Calculated properties

r2SCAN gives Ce₂AsN₂ (I4/mmm, #139) (at a pressure of 2 GPa) a volume of 19.0 Å^3/atom.
PBE+D3(BJ) predicts that Cs2SiF6 (Fm-3m) has a volume of 20.0 Å^3/atom. In experiments on it, the volume is 19.52 Å³/atom (diffraction).
PBEsol predicts that TaVO₅ (P2/m, #10) (at a pressure of 5 GPa) has a volume of 11.8 Å^3/atom. Experiment gives TaVO5 (Pnma) at ambient pressure a volume of 16.19 Å³/atom (diffraction).
revPBE predicts that anatase TiO2 (I41/amd) (+1% uniaxial strain along [001]) has a volume of 11.9 Å^3/atom. Experiment gives unstrained TiO2 (I41/amd) a volume of 11.36 Å³/atom (diffraction).
MACE-MPA-0 (machine-learned potential) gives Ga3Al4P7 (R3m) (R3m order with 43% unlike pairs) a volume of 20.8 Å^3/atom.
PBEsol predicts that ZnHgSTe (Pmm2, #25) has a volume of 26.4 Å^3/atom.
GFN1-xTB (tight binding) predicts that wurtzite InP (P63mc) (at 3 GPa) has a volume of 25.7 Å^3/atom. Experiment gives InP (F-43m) at ambient pressure a volume of 25.27 Å³/atom (diffraction).
PBEsol gives Rb₂TlSbCl₆ (Fm3̄m, #225) a volume of 34.3 Å^3/atom.
PBEsol gives In₂Ga₃AlP₆ (Cm, #8) (+1.6% (100) biaxial strain) a volume of 22.3 Å^3/atom.
rigid-ion Morse (force field) gives SnSiO₄ (P2, #3) a volume of 16.0 Å^3/atom.
PBEsol gives NaLiNb₂O₆ (R3, #146) a volume of 11.3 Å^3/atom.
PET-OMat-S (machine-learned potential) predicts that LaBiAl₂O₆ (R32, #155) (at a pressure of 7.5 GPa) has a volume of 10.7 Å^3/atom.
r2SCAN gives Ba3SrHf2O8 (Amm2) a volume of 16.3 Å^3/atom.
r2SCAN gives Ge₂Si (Fm3̄m, #225) a volume of 19.3 Å^3/atom.
r2SCAN gives K₂CaC₂O₆ (R3̄m, #166) (+1.5% (0001) biaxial strain) a volume of 13.9 Å^3/atom. Experimentally, unstrained K2CaC2O6 (R-3m) has a volume of 13.76 Å³/atom (diffraction).
PBE+SOC gives Ge a volume of 24.7 Å^3/atom. In the lab, Ge (Fd-3m) shows a volume of 22.64 Å³/atom (298 K, diffraction).